Calculated properties

La2LuGa4AlO12 (space group I41/acd) by r2SCAN meta-GGA => calculated band gap 4.2 eV
Bi₄Al₂Zr₈NaN₄ (space group Pm, No. 6) by r2SCAN meta-GGA => formation energy -1.0 eV per atom
Ni7Co2O10 (space group P-1) by r2SCAN+U => formation energy -1.2 eV per atom
Cr₄Ni₃O₉ (space group C2/c, No. 15), (111) slab by r2SCAN meta-GGA (remark: may be polar) => surface energy 1.7 J/m²
B2SO6 (space group I4/m), (213) surface by r2SCAN+rVV10 => surface energy 0.1 J/m²
Sr2CaWO6 (space group P21/c) by HSE06 hybrid DFT => calculated band gap 4.7 eV [observed: optical gap = 3.6 eV (at room temperature, from the onset of optical absorption)]
NaAg2Mg2Ga3S8 (space group P-4) by HSE06 hybrid DFT => formation energy -1.0 eV per atom
MnPd3Cd2 (space group P2/m), (001) surface by RPBE => adsorption energy of H by RPBE 0.04 eV
Ru₂CoTi₂Si (space group P3̄m1, No. 164) by r2SCAN meta-GGA => formation energy -0.7 eV per atom
Ga₃Li₃N₄ (space group R3m, No. 160) by r2SCAN meta-GGA => shear modulus 104 GPa, Young's modulus 247 GPa
ZrLuKO₄ (space group P4̄2₁m, No. 113) by r2SCAN meta-GGA => formation energy -3.3 eV per atom
Zn₂Ge₂As₃P (space group C2, No. 5) by r2SCAN meta-GGA => formation energy -0.2 eV per atom
IrRu₇O₁₆ (space group Immm, No. 71), neutral O-site vacancy by r2SCAN meta-GGA => change of the net moment by a vacancy -0.09 μB
Sc₂C (space group R3̄m, No. 166), (101̄4) slab by r2SCAN meta-GGA => work function 3.1 eV
Bi₃LiO₈ (space group Cmmm, No. 65), (010) slab by r2SCAN+rVV10 => surface energy 0.7 J/m²
MnLiPO₄ (space group Imma, No. 74) by r2SCAN+U => bulk modulus 137 GPa